First-principles data

GW (G0W0@r2SCAN) gives TaIn$_3$O$_7$ (P$\bar{1}$, No. 2) a calculated bandgap of 3.24 eV.
HSE06 predicts that Bi$_6$O$_5$F$_8$ (P1, No. 1) has a calculated bandgap of 4.16 eV.
HSE06 gives Ga$_4$HgSb$_4$Se (R3m, No. 160) a calculated bandgap of 0.55 eV.
HSE06 predicts that AuSeO$_3$ (P$\bar{1}$, No. 2) has a calculated bandgap of 1.33 eV.
HSE06 gives C20H8S2 (P21/c) a calculated bandgap of 2.44 eV.
r2SCAN gives Nb$_5$Ti$_2$ (I4/mmm, No. 139) a calculated bandgap of 0.00 eV.
r2SCAN+rVV10 gives InFeCu$_2$Te$_4$ (I$\bar{4}$, No. 82) a calculated bandgap of 0.07 eV.
HSE06 gives pyrochlore Ru$_2$Yb$_2$O$_7$ a calculated bandgap of 1.47 eV.
HSE06 predicts that OsCs$_2$Cl$_4$F$_2$ (I4/mmm, No. 139) has a calculated bandgap of 2.10 eV.
HSE06 predicts that CoNi6Sb (P4/mmm) has a calculated bandgap of 0.00 eV.
HSE06 predicts that B2 Ba2 O6 Zn1 (C2/m) has a calculated bandgap of 5.70 eV.
HSE06 predicts that CoSn$_2$V$_3$P$_6$O$_{24}$ (P1, No. 1) has a calculated bandgap of 2.03 eV.
HSE06 predicts that Ba3Tm2OsO9 (P-3m1) (remark: 4f levels left out) has a calculated bandgap of 0.88 eV.
HSE06 gives In$_2$Li$_2$SiS$_6$ (Cc, No. 9) a calculated bandgap of 3.26 eV. Experimentally, it has a band gap of 3.61 eV (powder).
r2SCAN gives SnPd$_5$Mn$_2$ (Pbam, No. 55) a calculated bandgap of 0.00 eV.
r2SCAN predicts that La2Mg6Sn3 (P-62m) has a calculated bandgap of 0.00 eV.
HSE06 gives Bi$_2$Se$_2$S (Pnma, No. 62) a calculated bandgap of 1.54 eV.
HSE06 predicts that ScAgSrS$_3$ (P2$_1$/m, No. 11) has a calculated bandgap of 1.62 eV.
HSE06 predicts that AuAsTeO$_6$ (P$\bar{3}$1c, No. 163) has a calculated bandgap of 0.73 eV.
HSE06 gives C$_{15}$H$_{10}$O$_2$ (P$\bar{1}$, No. 2) a calculated bandgap of 3.41 eV.
GW (G0W0@r2SCAN) predicts that InS (I4/mmm, No. 139) has a calculated bandgap of 0.71 eV. Experiment gives InS (Pnnm) a band gap of 1.9 eV (single crystal, 300 K, optical measurements).
HSE06 gives Tl$_3$ScAs$_2$O$_8$ (P$\bar{3}$m1, No. 164) a calculated bandgap of 4.31 eV.
r2SCAN gives Fe$_2$Mg$_2$Y$_5$ (Cmce, No. 64) a calculated bandgap of 0.00 eV.
HSE06 predicts that TiCuKTeSe$_2$ (Cmcm, No. 63) has a calculated bandgap of 0.00 eV.
HSE06 gives SrCoIrSi2 (I-4m2) a calculated bandgap of 0.00 eV.
r2SCAN predicts that Cr$_3$Ta$_3$C (Fd$\bar{3}$m, No. 227) has a calculated bandgap of 0.00 eV.
HSE06 gives LaTaSe3 (C2/m) a calculated bandgap of 0.00 eV.
HSE06 predicts that SnAg$_2$BaTe$_3$S (P1, No. 1) has a calculated bandgap of 0.78 eV.
r2SCAN predicts that AlSrBa (I4mm, No. 107) has a calculated bandgap of 0.00 eV.
HSE06 gives K2CuVSe4 (Fddd) a calculated bandgap of 1.92 eV.
HSE06 gives ThAgKCl$_6$ (P$\bar{3}$1c, No. 163) a calculated bandgap of 5.29 eV.
HSE06 gives URbS$_4$ (C2/c, No. 15) a calculated bandgap of 1.77 eV.